First-principles data

[GFN1-xTB (tight binding)] monoclinic Si4Sn (space group C2/m): mean atomic volume = 23.6 A^3/atom
[DFT-PBEsol] orthorhombic Al2InN5Sc2 (space group Immm) (remark: without LO-TO splitting): maximum zone-center phonon frequency (no LO-TO splitting) = 718 cm⁻¹
[DFT-PBE] hexagonal H3O9P3Sc2 (space group P63/m), +3.6% (0001) biaxial strain: mean atomic volume = 15.5 A^3/atom [expt.: unstrained H3O9P3Sc2 (P63/m): volume = 13.52 Å³/atom (293 K, diffraction)]
[DFT-PBE] Ca2MgPbGe2 (space group P-4m2), -1.2% biaxial strain in the (110) plane (remark: doubtful): electronic density of states near the Fermi level (within about 0.2 eV) = 0.202 states/eV per atom
[SevenNet-0 (machine-learned potential)] tetragonal CuS4Y2 (space group I4/mmm): softest optical mode frequency at q = 0 (negative if unstable) = -103.3 cm⁻¹
[EAM (force field)] Fe14CoNi (space group Cmmm): Hill shear modulus = 75.52 GPa, Hill Young's modulus EH = 197.4 GPa, Poisson's ratio (Voigt–Reuss–Hill average) = 0.307, isotropic aggregate VP = 5.824 km s⁻¹, S-wave velocity of the polycrystalline material = 3.073 km s⁻¹, ΘD (elastic) = 450.9 K
[MEAM (force field)] monoclinic Fe2Ni (space group C2/m), +0.5% (001) biaxial strain: mean atomic volume = 11.7 A^3/atom
[DFT-PBEsol] orthorhombic B3Cr2W (space group Amm2), +1% (001) biaxial strain: lattice parameter a = 8.962 Å, cell parameter along the b axis = 3.038 Å, c = 7.977 Å, mass density = 9.796 g/cm³, mean nearest-neighbour (NN) spacing = 2.000 Å, shortest B nearest-neighbour distance = 1.757 Å